{"compound": "orthorhombic BaMn2O3", "space_group": "Immm, no. 71", "method": "r2SCAN meta-GGA", "crystal density [g cm⁻³]": 5.85, "E_compound − E_competing phases [meV atom⁻¹]": 18, "cohesive energy (E_coh) [eV atom⁻¹]": 5.08}
{"compound": "monoclinic La5Al2", "space_group": "C2/c, no. 15", "method": "r2SCAN meta-GGA", "cell volume per atom [Å3/atom]": 31.5}
{"compound": "tetragonal V2B", "space_group": "I4/mcm, no. 140", "method": "r²SCAN, harmonic", "r2SCAN frequency of the lowest optical mode at Γ (negative values denote imaginary frequencies) [cm-1]": -214, "highest Γ-point phonon frequency without LO-TO splitting (r2SCAN) [cm-1]": 634, "ω_min at cell-doubling q-points (r2SCAN, negative if imaginary) [cm-1]": -106, "frequency of the leading phonon instability in r²SCAN (negative, 0 if no mode is unstable) [cm-1]": -214, "ω_max (r2SCAN) [cm-1]": 634}
{"compound": "tetragonal NaTbO2", "space_group": "I41/amd, no. 141", "method": "r²SCAN (on a learned potential's structures, which DFT didn't relax again where its forces were small, with any size correction from that potential's own relaxations)", "lowest energy barrier for long-range migration of interstitial Cu [eV]": 0.569}
{"compound": "tetragonal FeGa2Se4", "space_group": "P-42m, no. 111", "method": "r2SCAN meta-GGA", "net magnetization [Bohr magnetons per atom]": 0.00}
{"compound": "rhombohedral RbScO2", "space_group": "R-3m, no. 166", "method": "r²SCAN+rVV10", "formation energy [eV atom⁻¹]": -3.01}
{"compound": "gamma-CuBr", "space_group": "F-43m", "method": "r2SCAN meta-GGA", "crystal density [g cm⁻³]": 5.27, "E_compound − E_competing phases [meV atom⁻¹]": 48, "cohesive energy (E_coh) [eV atom⁻¹]": 2.94, "measured": "density 5.05 g/cm³, cohesive energy 557 kJ/mol (heats of formation)"}
{"compound": "TaPd9Ga2", "space_group": "P4/mmm", "method": "r2SCAN meta-GGA", "elongation of the crystal's equilibrium form": 1, "Wulff shape flatness": 1.16, "dominant facet family's share of the equilibrium crystal shape (ECS) area [%]": 41, "weighted surface energy of the Wulff shape [J m⁻²]": 1.65, "5 nm particle formation energy [eV atom⁻¹]": -0.321, "particle sphericity from the Wulff construction": 0.95}
{"compound": "rhombohedral LaGaTe2", "space_group": "R-3m, no. 166", "method": "r²SCAN+rVV10", "compression modulus [GPa]": 32}
{"compound": "monoclinic Ba2CoO4", "space_group": "P21/c, no. 14", "method": "r²SCAN+U", "compression modulus [GPa]": 65}
{"compound": "YBi2O4Br", "space_group": "P4/mmm", "method": "HSE06 hybrid DFT", "theoretical E_g^dir [eV]": 2.85, "bandgap calculated with spin–orbit coupling (SOC) [eV]": 2.06}
{"compound": "Sr3GaN3", "space_group": "P63/m", "method": "HSE06 hybrid DFT", "cell volume per atom [Å3/atom]": 19.1, "measured": "volume 19.25 Å³/atom (235 K, diffraction)"}
{"compound": "monoclinic Ag2BeSiS4(010) surface", "space_group": "Pc, no. 7", "method": "r2SCAN meta-GGA", "remark": "on (010), C next to Be, H to S", "activation barrier E_a for dissociative adsorption of CH4(g) calculated with the r2SCAN functional [eV]": 1.768, "CH4 dissociation barrier relative to the adsorbed molecule at the r2SCAN level [eV]": 1.87, "TS energy for CH4 bond scission calculated with the r2SCAN meta-GGA [eV]": 1.77, "CH4 dissociated-state energy with the fragments next to each other (r2SCAN meta-GGA) [eV]": 1.30}
{"compound": "Zr8N5", "space_group": "P-4m2", "method": "r2SCAN meta-GGA", "modulus of elasticity in shear [GPa]": 86, "elastic modulus (E) [GPa]": 224}
{"compound": "orthorhombic ErBiO3(001) surface", "space_group": "Ibca, no. 73", "system": "against: water", "method": "band alignment in G0W0 (on r²SCAN's bands)", "remark": "about 0.9 eV less on a face of like energy; a learned potential puts a cut that couldn't be used 0.12 J/m² lower", "height of the G0W0 conduction band minimum above the proton reduction level at pH 7 [eV]": 2.89}
{"compound": "tetragonal Hf3Ge2", "space_group": "P4/mbm, no. 127", "system": "dilute Pb impurity", "method": "r2SCAN meta-GGA", "E_sol(Pb) [eV]": 1.14, "Pb dissolution enthalpy under solute-saturated conditions [eV]": 1.14, "ΔV_rel(Pb) [Å3]": 11.0, "binding energy between a vacancy and a solute Pb atom [eV]": 0.39}
{"compound": "tetragonal Zr4CoBi2", "space_group": "I4/mcm, no. 140", "method": "r²SCAN+rVV10", "net magnetization [Bohr magnetons per atom]": 0.00}
{"compound": "Cs2Co3S4", "space_group": "Ibam", "system": "(001) surface", "method": "BEEF-vdW, on RPBE's structures", "ΔE_ads of H* (DFT, BEEF-vdW) [eV]": 0.87}
{"compound": "Li2CuCo2O6", "space_group": "C2/m", "method": "r2SCAN meta-GGA", "formation energy [eV atom⁻¹]": -1.39}
{"compound": "hexagonal Hf3TaN2", "space_group": "P63/mmc, no. 194", "method": "r2SCAN meta-GGA", "net magnetization [Bohr magnetons per atom]": 0.00}
{"compound": "cubic PrNiBi", "space_group": "F-43m, no. 216", "method": "HSE06 hybrid DFT", "crystal density [g cm⁻³]": 9.35, "E_compound − E_competing phases [meV atom⁻¹]": -8}
{"compound": "Ta3AlC2 MAX phase", "system": "dilute Zr impurity", "method": "r2SCAN meta-GGA", "E_sol(Zr) [eV]": -1.48, "Zr dissolution enthalpy under solute-saturated conditions [eV]": 0.11, "ΔV_rel(Zr) [Å3]": 3.2}
{"compound": "α-Nb2C", "space_group": "Pnma, no. 62", "method": "r2SCAN meta-GGA", "compression modulus [GPa]": 238}
{"compound": "hexagonal MnPdGe(10-11) surface", "space_group": "P-62m, no. 189", "method": "r2SCAN meta-GGA", "surface energy γ [J m⁻²]": 1.14}
{"compound": "BiCoC3O3", "space_group": "I41/amd", "system": "scheme: MBD-FI, parts: molecules", "method": "HSE06+TS (on r²SCAN+rVV10's structures)", "lattice energy at the HSE06+TS level [kJ mol⁻¹]": 180.8}
{"compound": "orthorhombic TcFe4(101) surface", "space_group": "Fmmm, no. 69", "method": "r2SCAN meta-GGA", "work function [eV]": 3.93}
{"compound": "orthorhombic Hf2TiN2(130) surface", "space_group": "Immm, no. 71", "method": "r2SCAN meta-GGA", "surface energy γ [J m⁻²]": 1.65}
{"compound": "Mg7Ga", "space_group": "Pmmn", "method": "r2SCAN meta-GGA", "crystal density [g cm⁻³]": 2.33, "E_compound − E_competing phases [meV atom⁻¹]": 27, "cohesive energy (E_coh) [eV atom⁻¹]": 1.89, "electronic DOS g(E_F) [per eV per atom]": 0.34}
{"compound": "tetragonal MgZnSnO4", "space_group": "P4322, no. 95", "method": "r2SCAN meta-GGA", "cell volume per atom [Å3/atom]": 11.4}
{"compound": "hexagonal Hf4Al3", "space_group": "P6/mmm, no. 191", "method": "r2SCAN meta-GGA", "modulus of elasticity in shear [GPa]": 99, "elastic modulus (E) [GPa]": 233}
{"compound": "L12 Ni3Ga", "method": "r²SCAN, from the Fermi surface", "average plasma frequency ω_p [eV]": 4.35}
{"compound": "AgCuZnSnSe4", "space_group": "I-4", "method": "HSE06 hybrid DFT", "theoretical band-gap energy [eV]": 0.78, "measured": "AgCuZnSnSe4 (alloy, I-4): band gap 1.12 eV (film)"}